First-principles data

When the thallium lanthanum selenide TlLaSe₂ (space group No. 166) is calculated with DFT (r2SCAN), the r2SCAN-calculated ε_inf is 7.04.
When the palladium antimonide Pd₃Sb (space group No. 63) is calculated with the RPA on formation and cohesion (on PBEsol's orbitals), the formation energy in the random phase approximation is -0.45 eV/atom and the RPA cohesive energy is 3.78 eV/atom.
When the thallium chromium fluoride TlCrF₃ (space group No. 221) is calculated with DFT (r2SCAN), the maximum magnetic moment on an individual atom is 3.26 μ_B, the magnetisation μ0M is 0.63 T, the magnitude of the spin polarisation P at the Fermi energy is 100 % and the min(E_non-FM) − EFM is 36 meV per magnetic atom.
We ran DFT (r2SCAN) on the rubidium lithium scandium antimonide RbLi₂ScSb₂ (space group No. 164) and found that its volume per atom is 27.1 Å3/atom.
When CoP₂O₆ (space group No. 98) is calculated with DFT (PBE), the volume per atom is 28.4 Å3/atom. As measured, CoP2O6 (C2/c) has a volume of 11.84 Å³/atom (diffraction).
When MgO (space group Fm-3m) is calculated with r2SCANh, the formation enthalpy is -2.99 eV/atom. Experimentally, it has a formation enthalpy of -601.6 kJ/mol (298 K, microcrystal).
We ran r2SCAN+rVV10 on the rubidium thallium bromide RbTlBr₃ (space group No. 12) and found that its formation enthalpy is -1.20 eV/atom.
We ran r2SCAN+rVV10 on BeCN₂ (space group No. 186) and found that its theoretical band gap Eg is 3.24 eV.